Computed values

cubic CdPb₂SeO₆ [Fm3̄m, no. 225] by BEEF-vdW -> softest optical mode frequency at q = 0 (negative if unstable) -179.0 1/cm
orthorhombic AlGa₃N₃P [Imm2, no. 44], 42% unlike-species pairs, Cm ordering by GGA-PBEsol -> E_f -0.5 eV per atom
NiCo6Ge [P-6m2], +1.5% biaxial strain in the (0001) plane, other dimensions held by GGA-PBEsol -> total magnetic moment per atom 1.2 μB/atom
Hf2TiIrO8 [C2/m] by LDA (remark: doubtful: it includes the strain energy of another functional's geometry) -> E_f -3.1 eV per atom
tetragonal TaCs₃Se₄ [I4̄2m, no. 121] by GLLB-SC -> effective mass of electrons 1.39 m_0
monoclinic C₁₆H₁₀ZnN₄S₄ [C2, no. 5], (010) in-plane biaxial strain of +2%, no out-of-plane cell relaxation by rVV10 -> reciprocal of the direction-averaged inverse hole effective mass 4.295 m_0, strain-induced change in total energy 0.842 meV/atom, ⟨σ∥⟩ (tension positive) 0.504 GPa
YSi2 [Cmcm] by r²SCAN -> ρ 3.973 g cm⁻³, mean NN distance 2.643 Å, unit-cell parameter a 3.819 Å, unit-cell parameter b 16.84 Å, cell parameter along the c axis 3.771 Å, mean Si-site bond distance (CN = 12) 3.163 Å [experiment: YSi2 (phase not stated): density 4.35 g/cm³ (pycnometry)]
ScNi2Pt2Au [Imm2] by r²SCAN -> atomic volume 15 A^3/atom
orthorhombic Pd₆TaSc [Amm2, no. 38] by PET-OMat-S (machine-learned potential) -> shear sound speed (polycrystalline) 2.733 km s⁻¹, ΘD (elastic) 361.4 K
trigonal TiZrSe₂Te₂ [P3̄m1, no. 164] by vdW-DF3-opt1 -> density of electronic states g(E) within roughly 0.2 eV on either side of the Fermi level 0.324 states/eV per atom
orthorhombic In₂CdPd₃Y₃ [Amm2, no. 38] by r²SCAN -> density of electronic states g(E) within roughly 0.2 eV on either side of the Fermi level 0.611 states/eV per atom
monoclinic TaNa₂CsSe₃O [Cm, no. 8], under 3 GPa by GGA-PBEsol -> atomic volume 25 A^3/atom
Si3GeO8 [I-42m] by TASK -> reciprocal of the direction-averaged inverse hole effective mass 2.664 m_0
cubic SnAu₃ [Fm3̄m, no. 225] by LDA (remark: without LO-TO splitting) -> maximum zone-center phonon frequency (no LO-TO splitting) 130 1/cm
rhombohedral Sc₂GeAt₂ [R3̄m, no. 166] by rev-vdW-DF2 -> E_f -1.1 eV per atom
rhombohedral Ti₂YLiO₆ [R3, no. 146], +1% strain applied along the [112̄0] axis by HSE -> cell parameter along the c axis 13.49 Å, ρ 4.386 g cm⁻³, mean NN distance 1.918 Å, shortest Y–neighbor distance in the first coordination shell 2.212 Å, largest Y–ligand distance in the first coordination shell 2.391 Å, average strain perpendicular to the loading direction -0.290 %
tetragonal BeMgSi₂As₄ [I4̄, no. 82] by HSE -> calculated energy band gap 1.8 eV
trigonal In₅CuPd₄ [P3m1, no. 156] by PET-OMat-S (machine-learned potential) (remark: without LO-TO splitting) -> maximum zone-center phonon frequency (no LO-TO splitting) 200 1/cm
TaMoIr2Co4 [Amm2] by GGA-PBEsol -> E_f -0.3 eV per atom
tetragonal TiSc₂Mg₂ [I4/mmm, no. 139], under +1.5% shear between [001] and [110] by GGA-PBEsol -> density of electronic states g(E) within roughly 0.2 eV on either side of the Fermi level 0.871 states/eV per atom, strain-induced change in total energy 0.893 meV/atom, shear stress component 0.893 GPa
tetragonal PtIrFe₆Ti₈ [I4/mmm, no. 139] by GGA-PBEsol -> atomic volume 13 A^3/atom
Cu2HgPbSe2Te2 [C2] by HSE (remark: doubtful: it includes the strain energy of another functional's geometry) -> E_f -0.2 eV per atom
CoRu2Sb [Fm-3m] by GGA-PBEsol -> softest optical mode frequency at q = 0 (negative if unstable) 186.4 1/cm
orthorhombic Sn₃Pd [Cmce, no. 64] by PET-OMat-S (machine-learned potential) -> atomic volume 24 A^3/atom [experiment: volume 22.60 Å³/atom (diffraction)]